Simulation summary

| Formula | Symmetry | System | Theory | Remark | Result | experiment |
|---|---|---|---|---|---|---|
| AlTaCo2 | #123 | - | DFT-PBEsol | - | elastic constant C13 163.5 GPa; elastic constant C33 326.9 GPa; elastic constant C44 123.9 GPa; Poisson's ratio (Hill average) 0.303; longitudinal speed of sound in a polycrystal 5.677 km/s; transverse speed of sound in a polycrystal 3.019 km/s | - |
| Li5Si | #189 | - | DFT-PBEsol | - | density of states within about 0.2 eV of the Fermi level 0.304 states/eV per atom | - |
| Pd3V | #194 | -0.75% isotropic strain within the (0001) plane | DFT-HSE06 | - | density of states within about 0.2 eV of the Fermi level 0.485 states/eV per atom; spin polarisation near the Fermi level 50.29 %; largest spin moment on one atom 1.956 μB | - |
| PdHf | #129 | - | DFT-HSE06 | - | energy of formation -0.73 eV/atom | PdHf (Cmcm): formation enthalpy -134.8 kJ/mol (high-temperature mixing calorimetry at 1400 K) |
| palladium silicide | #189 | -2% isotropic strain within the (11-20) plane | DFT-r2SCAN | - | volume 14.0 Å³/atom | unstrained Pd2Si (P-62m): volume 13.94 Å³/atom (diffraction) |
| trigonal BaSi2 | P-3m1 | +1.5% biaxial strain in the (11-20) plane | DFT-r2SCAN | - | calculated band gap 0.00 eV | unstrained BaSi2 (Pnma): band gap 1.24 eV (diffuse reflectance) |
| Sn3Au3AgIn2 | #156 | +4.5% shear, axes [11-20] and [0001] | OFR2 | doubtful | density of states within about 0.2 eV of the Fermi level 0.305 states/eV per atom | - |
| Bi4CuAu4 | #121 | at 6 gigapascals | DFT-HSE06 | - | volume 22.6 Å³/atom | - |
| Ga3AlAsSb3 | #156 | +2% isotropic strain within the (0001) plane | DFT-PBEsol | - | volume 28.1 Å³/atom | - |
| ilmenite CdSnO3 | R-3 | +2.4% uniaxial strain along [1-100], other dimensions held | GW (G0W0 from HSE06) | - | calculated smallest direct gap 2.983 eV | unstrained CdSnO3 (ilmenite, R-3): band gap 3.07 eV |
| CrCu2Se4 | #39 | - | r2SCAN+rVV10 | - | net moment 0.13 μB/atom | - |
| YScAlIn3Te6 | P1 | - | DFT-HSE06 | - | calculated band gap 0.93 eV | - |
| PtVMoTe6 | Cm | - | OFR2 | - | calculated band gap 0.00 eV | - |
| Na2CdPbO4 | P2/m | - | DFT-PBEsol | - | mean electron mass 0.28 m_e | - |
| Ru3Si | #225 | - | TM | - | density of states within about 0.2 eV of the Fermi level 1.231 states/eV per atom; mean Fermi velocity 2.575 10⁵ m/s; spin polarisation near the Fermi level 13.09 %; largest spin moment on one atom 1.074 μB | - |
| manganese(III) fluoride | #221 | antiferromagnetic order between adjacent (110) planes | vdW-DF-cx | doubtful: it includes the strain energy of another functional's geometry | energy relative to the ferromagnetic start 214.1 meV per Mn atom | - |